{"compound": "SiO2", "space_group": "P6222", "expt.": "SiO2 (P42/mnm): optical gap = 8.75 eV (single crystal, 290 K, optical absorption threshold)", "method": "DFT (PBE)", "calculated lowest direct band-gap energy E_dir [eV]": 5.729}
{"compound": "monoclinic Ge2SSe", "space_group": "P2_1/m, monoclinic", "system": "under biaxial strain of +3.6% in the (001) plane, other dimensions fixed", "expt.": "unstrained Ge2SSe (alloy, Pnma): smallest direct gap = 1.38 eV (polarised absorption and photoreflectance)", "method": "HSE06@PBE", "calculated lowest direct band-gap energy E_dir [eV]": 1.767}
{"compound": "tetragonal NbTaK2O6", "space_group": "P4mm, tetragonal", "system": "(001) plane strained biaxially by +0.8%", "method": "DFT (PBE)", "calculated lowest direct band-gap energy E_dir [eV]": 2.332}
{"compound": "monoclinic AlGaN2", "space_group": "Cm, monoclinic", "system": "under biaxial strain of +2% in the (010) plane, other dimensions fixed", "method": "HSE06@PBE", "calculated lowest direct band-gap energy E_dir [eV]": 3.693}
{"compound": "rhombohedral InScN2", "space_group": "R-3m, rhombohedral", "system": "(0001) plane strained biaxially by -1.6%", "method": "HSEsol", "calculated lowest direct band-gap energy E_dir [eV]": 3.858}
{"compound": "hexagonal CO2", "space_group": "P6_222, hexagonal", "system": "external pressure of 12 GPa", "method": "HSE06 hybrid DFT", "calculated lowest direct band-gap energy E_dir [eV]": 8.864}
{"compound": "4H-SiC", "space_group": "P63mc", "expt.": "SiC (3C, F-43m): smallest direct gap = 5.8 eV (X5v-X1c critical point transition, assigned with band calculation, reflectivity)", "method": "HSE06 hybrid DFT", "calculated lowest direct band-gap energy E_dir [eV]": 4.415}
{"compound": "tetragonal Ti2SnSrO6", "space_group": "I-42m, tetragonal", "method": "DFT (PBE)", "calculated lowest direct band-gap energy E_dir [eV]": 1.365}
{"compound": "trigonal ZrSiC2", "space_group": "P3m1, trigonal", "method": "DFT (PBEsol)", "calculated lowest direct band-gap energy E_dir [eV]": 0.698}
{"compound": "2H-WSe2", "space_group": "P63/mmc", "expt.": "smallest direct gap = 1.78 eV (2H, single crystal, 117 K, A exciton series limit, n = 2 to 5, thickness above 200 nm, exciton absorption series)", "method": "GW (G0W0 from LDA)", "remark": "doubtful", "calculated lowest direct band-gap energy E_dir [eV]": 1.811}
{"compound": "Sc2InN3", "space_group": "P-3m1", "system": "+1% uniaxial strain along [0001]", "method": "GW (G0W0 from PBE)", "calculated lowest direct band-gap energy E_dir [eV]": 3.158}
{"compound": "trigonal GeGa2Sb2Se7", "space_group": "P3m1, trigonal", "method": "DFT (PBE)", "remark": "doubtful: the gap is so narrow that the bands may be crossed or inverted", "calculated lowest direct band-gap energy E_dir [eV]": 0.491}
{"compound": "Ta2O5", "space_group": "Cmmm", "expt.": "Ta2O5 (Amm2): band gap = 4.0 eV (powder, diffuse reflectance)", "method": "DFT (PBE)", "calculated lowest direct band-gap energy E_dir [eV]": 2.779}
{"compound": "MgZn4O5", "space_group": "C2/m", "system": "-1.5% biaxial strain in the (001) plane", "expt.": "Zn0.8Mg0.2O (alloy, Fm-3m): smallest direct gap = 4.73 eV (film, abstract says band gap)", "method": "r2SCAN0", "calculated lowest direct band-gap energy E_dir [eV]": 4.817}
{"compound": "hexagonal La2O2S", "system": "under uniaxial strain of +2.4% in the [0001] direction, other dimensions fixed", "method": "HSE06@PBE", "calculated lowest direct band-gap energy E_dir [eV]": 4.674}
{"compound": "zinc-blende InP", "space_group": "F-43m", "expt.": "band gap = 1.35 eV (300 K)", "method": "HSE06 hybrid DFT", "calculated lowest direct band-gap energy E_dir [eV]": 1.216}